Simulation summary

Task: estimate the PBE result for rhombohedral La2FeAlO6 [R-3] (-0.75% (0001) biaxial strain) (remark: not the ground state).
Answer: lattice constant a 5.495 Å, lattice constant c 13.43 Å, density 6.476 g/cm³, mean distance to the nearest neighbour 2.027 Å, shortest distance from Al to its first shell of neighbours 1.915 Å and longest distance from Al to its first shell of neighbours 1.915 Å

Q: What does PET-OMAD-S (machine-learned potential) give for tetragonal TiSF2 [P4/mmm]?
A: The bulk modulus is 98 GPa.

Task: estimate the PET-OMat-S (machine-learned potential) result for rhombohedral ZrSiC2 [R3m] (+4.5% (0001) biaxial strain) (remark: without LO-TO splitting).
Answer: highest zone-center phonon frequency 718 cm⁻¹

In experiments on unstrained AlN (P63mc), the static permittivity is 8.9 (at 1 GHz).
Q: What does PBEsol give for AlN [Fm-3m] (+2% biaxial strain in the (111) plane, other dimensions held)?
A: The static dielectric constant is 21.3.

Q: What does PBE give for monoclinic PtAgCu3 [Cm] (shear strain of +2.25% between the [010] and [001] directions)?
A: The computed band gap is 0.00 eV.

Task: estimate the PBE result for orthorhombic BaPbSn2O6 [Pmm2] (under biaxial strain of +2% in the (100) plane, other dimensions fixed).
Answer: mean distance to the nearest neighbour 2.228 Å, shortest distance from Ba to its first shell of neighbours 2.936 Å and longest distance from Ba to its first shell of neighbours 3.172 Å

Task: estimate the TPSS result for tetragonal ordered Ta0.5Nb0.5C [P4/mmm].
Answer: density of states within about 0.2 eV of the Fermi level 0.328 states/eV per atom and mean Fermi velocity 8.752 10⁵ m/s

Task: estimate the LDA result for tetragonal MnAuSb [P4/nmm] (remark: not the ground state).
Answer: formation energy 0.38 eV per atom

Q: What does PBEsol give for rhombohedral NiPd [R-3m]?
A: The density of states within about 0.2 eV of the Fermi level is 1.582 states/eV per atom, the mean Fermi velocity is 2.963 10⁵ m/s and the largest spin moment on one atom is 0.836 μB.

Q: What does PBE+D3(BJ) give for trigonal Mo2V2S5Se3 [P3m1] ([1-100] axis strained uniaxially by +1.6%)?
A: The net magnetic moment is 0.14 μB per atom.

Experimentally, NiSi (Pnma) has a formation enthalpy of -89.6 kJ/mol (298 K).
Task: estimate the r²SCAN result for cubic nickel monosilicide (NiSi) [Fm-3m].
Answer: formation energy 0.12 eV per atom

Q: What does PBE give for orthorhombic AgCu5Al2 [Amm2] (remark: doubtful: the k-mesh, or the interpolation on it, may be too coarse)?
A: The density of states within about 0.2 eV of the Fermi level is 0.309 states/eV per atom.

Task: estimate the PBEsol result for YSc2In3N6 [P3m1] (-1% biaxial strain in the (0001) plane).
Answer: mean electron effective mass 0.48 electron masses

Task: estimate the MACE-MPA-0 (machine-learned potential) result for monoclinic CsH2SbO4 [P21] (remark: without LO-TO splitting).
Answer: highest zone-center phonon frequency 2522 cm⁻¹

Q: What does PBE give for Ru6GeSi2 [P-62m]?
A: The volume is 14.0 Å³ per atom.

Q: What does PBEsol give for cubic Mn3Ga [Pm-3n]?
A: The formation energy is -0.05 eV per atom.

Task: estimate the PBE+D3(BJ) result for trigonal Mo3ReS6Se2 [P3m1] (+3% (0001) biaxial strain).
Answer: strain normal to the (0001) plane -1.650 %

Task: estimate the PBE result for trigonal Ni2Bi3 [P-3m1] (fixed Ni2In3 cell).
Answer: mean distance to the nearest neighbour 2.648 Å and mean distance from the Bi site to its first shell of neighbours 2.883 Å

Task: estimate the PBE result for tetragonal CsTi2P2 [I4/mmm].
Answer: lowest optical phonon at the zone centre (negative if imaginary) 46.79 cm⁻¹

Q: What does HSEsol give for cubic sodium oxide (Na2O) [Pn-3m] (fixed Ag2O cell)?
A: The computed smallest direct gap is 2.023 eV.

Task: estimate the MACE-MPA-0 (machine-learned potential) result for C36 NbCo2 [P63/mmc] ([1-100] axis strained uniaxially by +0.8%).
Answer: energy relative to the unstrained cell 0.492 meV/atom and uniaxial stress, positive in tension 1.532 GPa

Measurements on HgSe (F-43m) find a highest zone-centre phonon of 133 cm⁻¹ (90 K, Raman scattering).
Task: estimate the PET-MAD-S 1.6 (machine-learned potential) result for zinc-blende HgSe [F-43m] (remark: without LO-TO splitting).
Answer: highest zone-center phonon frequency 111 cm⁻¹

Q: What does Stillinger-Weber (force field) give for trigonal CdZnSeTe [P3m1] (+2.25% (11-20) biaxial strain)?
A: The volume is 28.8 Å³ per atom.

Q: What does PBEsol give for monoclinic AgIn5Te8 [C2] (at a pressure of 3 GPa)?
A: The longest distance from In to its first shell of neighbours is 2.835 Å and the change in volume is -8.288 %.

Task: estimate the PBEsol result for orthorhombic TiSnSi2O8 [Immm].
Answer: hole mass (harmonic mean over directions) 1.597 m_e

Q: What does PET-OMat-S (machine-learned potential) give for tetragonal MoCu [P4/nmm] (fixed TiCu cell) (remark: without LO-TO splitting)?
A: The highest zone-center phonon frequency is 256 cm⁻¹.

Q: What does rigid-ion Morse (force field) give for Zn4GeSiO8 [P3m1]?
A: The lowest optical phonon at the zone centre (negative if imaginary) is 48.55 cm⁻¹.

Task: estimate the PBEsol result for orthorhombic ordered NiP0.5As0.5 [Amm2] (ordered Amm2 structure with 50% unlike-atom pairs).
Answer: density of states within about 0.4 eV of the Fermi level 0.533 states/eV per atom and energy relative to the Amm2 order with 39% unlike pairs -1.964 meV/atom

Q: What does PBE give for trigonal Hg3SeTe2 [P3m1]?
A: The bulk modulus is 36 GPa.

Task: estimate the r²SCAN result for monoclinic SnWO5 [Cc] ([010] axis strained uniaxially by -2%).
Answer: volume 11.9 Å³ per atom

Q: What does PBEsol give for monoclinic Ta2NbCN2 [Pm] ([010] axis strained uniaxially by +2.25%)?
A: The density of states within about 0.2 eV of the Fermi level is 0.225 states/eV per atom.

In experiments on PbSe (Fm-3m), the formation enthalpy is -102.9 kJ/mol, or -0.5332 eV/atom (298 K).
Q: What does r²SCAN give for zinc-blende lead selenide (remark: doubtful: it includes the strain energy of another functional's geometry)?
A: The formation energy is -0.43 eV per atom.